Simulation summary

Crystal, Space group, experimental value, Functional, Cell volume per atom [Å3/atom]
WTeMo2O12, "P4, no. 75", -, PET-MAD-S 1.6 (machine-learned potential), 13.2
ordered Mg0.5Zn0.5O, "R3m, no. 160", -, LDA, 11.5
monoclinic HfO2, -, volume = 11.53 Å³/atom (diffraction), SevenNet-0 (machine-learned potential), 11.6
Fe2O3, "R-3c, no. 167", volume = 10.06 Å³/atom (diffraction), PBE, 8.8
In, "R-3m, no. 166", In (I4/mmm): volume = 26.02 Å³/atom (diffraction), PBE, 27.4
Al3GaB2N6, "Cm, no. 8", -, PET-OMAD-S+D3(BJ) (machine-learned potential), 8.8
Zr3Te2S, "R32, no. 155", -, PET-MAD-S 1.6 (machine-learned potential), 22.2
HgCd4MgSe4S2, "Cm, no. 8", -, r2SCAN, 27.4